{"compound": "ordered Hf₀.₅Ti₀.₅O₂", "space_group": "P4̄2₁m, #113", "system": "neutral lithium interstitial (Liᵢ), 24-atom cell, chemical potentials of the pure elements", "method": "PBEsol", "energy of formation [eV]": -1.10}
{"compound": "RuCo3Si4", "space_group": "R3", "system": "neutral Ru vacancy, 32-atom cell", "method": "PBEsol", "remark": "doubtful", "density of states within about 0.4 eV of the Fermi energy [states/eV per atom]": 0.472, "spin polarisation in the vicinity of the Fermi level [%]": -8.75}
{"compound": "BrCrLiP", "space_group": "P3m1, #156", "method": "PBEsol", "lattice parameter a [Å]": 3.519, "c lattice constant [Å]": 6.475, "density ρ [g/cm3]": 4.059, "average distance from each atom to its closest neighbor [Å]": 2.506, "min. internuclear distance [Å]": 2.353}
{"compound": "Bi2O2Se", "space_group": "I4/mmm", "method": "PBEsol", "formation energy from the elements [eV/atom]": -1.01, "measured": "formation enthalpy -437.7 kJ/mol, or -0.9072 eV/atom (298 K, temperature dependence of measured decomposition pressure)"}
{"compound": "ordered Sc₀.₅Al₀.₅N", "space_group": "R3̄m, #166", "system": "neutral vacant scandium site (Va_Sc), 28-atom supercell", "method": "RPBE", "calculated largest gap near EF [eV]": 1.200, "calculated HOMO-LUMO energy gap ΔEHL [eV]": 0.000}
{"compound": "aluminum bromide (AlBr₃)", "space_group": "C2/m, #12", "system": "ultrathin sheet, 1 monolayer", "method": "PBE+D4", "EA [eV]": 3.00}
{"compound": "MgY", "space_group": "P-6m2", "system": "neutral Y vacancy (next to 3 Mg and 9 Y), 24-atom cell", "method": "PBE+D3(BJ)-ATM+SOC", "density of states within about 0.4 eV of the Fermi energy [states/eV per atom]": 1.050}
{"compound": "AuFeTe₂ (101̄0)", "space_group": "P3̄m1, #164", "system": "7.2-Å-thick slab", "method": "PET-OMat-S (machine-learned potential)", "E_surf [J/m2]": 0.25}
{"compound": "magnesium germanium nitride (MgGeN₂)", "space_group": "P3m1, #156", "system": "(112̄0) face, 6.4-Å-thick slab", "method": "vdW-DF-C09", "remark": "doubtful: it includes the strain energy of another functional's geometry", "E_surf [J/m2]": 1.46}
{"compound": "Mg₂O₃Zn", "space_group": "P2/m, #10", "system": "gold on the zinc site (Au_Zn), site fraction 1/8", "method": "AM05", "total magnetization of the cell [μB]": 1, "largest on-site spin moment [μB]": 0.435}
{"compound": "CrMo₃N₄", "space_group": "P6̄m2, #187", "method": "r2SCAN", "remark": "doubtful", "formation energy from the elements [eV/atom]": -0.46}
{"compound": "ordered Ba₀.₅Sr₀.₅TiO₃", "space_group": "I4mm, #107", "method": "HSE03", "calculated band gap Eg [eV]": 3.01, "measured": "Ba0.5Sr0.5TiO3 (alloy, Pm-3m): band gap 3.46 eV (film, optical absorption edge)"}
{"compound": "Ge₂IrPt (010)", "space_group": "Pmc2₁, #26", "system": "12.6-Å-thick slab", "method": "PET-MAD-S 1.6 (machine-learned potential)", "E_surf [J/m2]": 1.80}
{"compound": "C₃Ta₂V", "space_group": "C2/c, #15", "method": "PBEsol", "lattice parameter a [Å]": 5.324, "lattice parameter b [Å]": 9.264, "c lattice constant [Å]": 5.334, "density ρ [g/cm3]": 12.01, "average distance from each atom to its closest neighbor [Å]": 2.132, "lattice parameter β (conventional cell) [degrees]": 109.3}
{"compound": "OsSbSe (100)", "space_group": "P2₁/c, #14", "system": "11.7-Å-thick slab", "method": "HSE06", "VBM depth below vacuum [eV]": 5.14}
{"compound": "4H-GeC", "space_group": "P63mc", "system": "neutral C vacancy (site 2 of 2), under -2% of biaxial strain in the (0001) plane, 32-atom cell", "method": "LDA", "remark": "doubtful", "total magnetization of the cell [μB]": 0.429, "largest on-site spin moment [μB]": 0.099}